According to PBEsol+SOC, MnCoAl (space group I4mm) (on the lattice of MnCoGa) has a net magnetic moment μ of 1.3 μB per atom.

According to GW (G0W0 from PBE), Ca2AsI (space group #156) has a theoretical energy band gap of 2.9 eV.

According to HSE06 hybrid DFT, stannite-type HgCu2GeS4 ((100) biaxial strain, ε = +1%) has a theoretical energy band gap of 1.2 eV. As measured, unstrained HgCu2GeS4 (high-temperature orthorhombic, Pmn21) has a band gap of 1.6 eV.

According to HSE06+BSE, BiAsO4 (space group I41/amd) (on the lattice of BiTaO4) has an Eb (lowest direct exciton) of 0.425 eV, an excitation energy of the lowest-lying bright excitonic state of 4.074 eV, an absorption edge at α = 10 μm⁻¹ of 3.881 eV, a R(589 nm) of 16.67 % and a RI at 589 nm of 2.380. Experimentally, unstrained BiAsO4 (β, I41/a) has a refractive index of 2.2 (at 589 nm, only one index listed).

At the HSE06+D3 level, C6H4BBrO2 (space group C2/c) (-2.25% biaxial strain in the (001) plane) (remark: doubtful) shows a reciprocal of the direction-averaged inverse hole effective mass of 2.932 m₀.

According to optPBE-vdW, Mn2Co3Ni5 (space group P4/mmm) (remark: doubtful: it includes the strain energy of another functional's geometry) has an enthalpy of formation of 0.0 eV/atom.

At the HSE06 hybrid DFT level, magnetite (iron(II,III) oxide) (space group #227) (uniaxial [110] strain of +1%) shows a theoretical energy band gap of 0.0 eV.

At the r2SCAN meta-GGA level, Si3Ge5O16 (space group P1) (at 3 GPa) shows a CBM effective mass of 0.45 m₀.

According to GGA-PBEsol, BaCo2GaAs (space group Cmme) (spins ferromagnetic) has a cell volume per atom of 19 Å³ per atom.

At the HSE06 hybrid DFT level, Sn2Si4C5Ge (space group #25) (at a pressure of 5 GPa) shows a theoretical energy band gap of 0.0 eV.

According to AM05, Nb6Ti2Zr (space group #12) has a density of states within about 0.2 eV of the Fermi energy of 1.625 states/eV per atom.

According to r2SCAN meta-GGA, vacancy-ordered double perovskite Rb2SeBr6 (+2.4% strain along [111], no Poisson relaxation) (remark: doubtful) has a CBM effective mass of 0.41 m₀.

At the r2SCAN meta-GGA level, Ni3Co (space group #139) shows a net magnetic moment μ of 1.0 μB per atom. As measured, Ni3Co (alloy, Fm-3m) has a saturation moment per atom of 0.9625 μB (magnetic induction).

At the r2SCAN+D3(BJ) level, C8H12P4 (space group #2) (at a pressure of 3 GPa) (remark: doubtful) shows a CBM effective mass of 1.38 m₀.

At the GGA-PBEsol level, ReMo2S4Se2 (space group #156) shows a density of states within about 0.2 eV of the Fermi energy of 0.284 states/eV per atom.

According to GGA-PBEsol, ZnTi2Zr2 (space group #65) (in the unit cell of Zr2Ti2Ag) has a Debye temperature ΘD from the average sound velocity of 296.3 K.

At the vdW-DF2 level, CoMn5 (space group #38) shows an enthalpy of formation of 0.0 eV/atom.

According to CHGNet 0.3.0 (machine-learned potential), Zn5SeTe4 (space group Cm) (+2% uniaxial strain along [001]) has an E_strained − E_unstrained of 1.110 meV per atom and an applied uniaxial stress (σ > 0 for tension) of 0.633 GPa.

At the HSE06 hybrid DFT level, VTiMo2O8 (space group #65) (remark: not the ground state) shows a theoretical energy band gap of 0.0 eV.

According to rev-vdW-DF2, Hf2SnS5Se (space group P3m1) (-1.5% biaxial strain in the (0001) plane) has an E_strained − E_unstrained of 5.390 meV per atom and an average in-plane normal stress (+ tensile, − compressive) of -2.488 GPa.

At the GGA-PBEsol level, silica (SiO2) (space group #180) (uniaxial [0001] strain of -2.4%) shows a theoretical direct gap Eg,dir of 5.836 eV. In the lab, unstrained SiO2 (P42/mnm) shows an optical gap of 8.75 eV (single crystal, 290 K, optical absorption threshold).

According to TM, AuCu2Al (space group P21/m) (remark: doubtful: it includes the strain energy of another functional's geometry) has a relative energy vs. the P4/mmm polymorph of 31.95 meV per atom.

According to HSE06 hybrid DFT, Ba3SiO (space group Imma) has a theoretical direct gap Eg,dir of 0.374 eV and a reciprocal of the direction-averaged inverse hole effective mass of 0.215 m₀.

According to DFT-LDA, hafnium diarsenide (HfAs2) (space group #62) (remark: doubtful: it includes the strain energy of another functional's geometry) has an enthalpy of formation of -0.8 eV/atom.

At the HSE06 hybrid DFT level, SnTiZrHfS8 (space group #10) shows a theoretical direct gap Eg,dir of 1.416 eV.

At the GGA-PBEsol level, Mg2BeTe2Se (space group #8) shows a ρ_calc of 4.006 g/cm3, a mean nearest-neighbor separation of 2.515 Å, an a-axis length of 22.45 Å, a cell length b of 4.210 Å, a unit-cell parameter c of 7.263 Å and a conventional-cell β of 108.8 degrees.

At the PET-OMat-S (machine-learned potential) level, GaAgMg2Te3Se (space group #8) (50% unlike-species pairs, Cm ordering) shows a cell volume per atom of 31 Å³ per atom.

At the BEEF-vdW level, La3YAu4Si4 (space group C2/m) shows a cell volume per atom of 23 Å³ per atom.

At the GGA-PBEsol level, BaPd (space group Pnma) shows a cell volume per atom of 29 Å³ per atom.

According to PET-OMAD-S (machine-learned potential), Bi2GaSr (space group #123) has an enthalpy of formation of -0.4 eV/atom.

At the HLE16 level, C24H56BiI9N4 (space group #2) (uniaxial [010] strain of -1.5%) shows a theoretical energy band gap of 2.0 eV. In the lab, unstrained C24H56BiI9N4 (P-1) shows an optical gap of 1.58 eV (absorption onset).

According to evGW0@r2SCAN, digallium pentatelluride (Ga2Te5) (space group #87) (uniaxial [100] strain of +2%) has a theoretical direct gap Eg,dir of 1.960 eV. In experiments on Ga2Te5 (I4/m), the smallest direct gap is 1.36 eV (film, optical absorption corrected for scattering).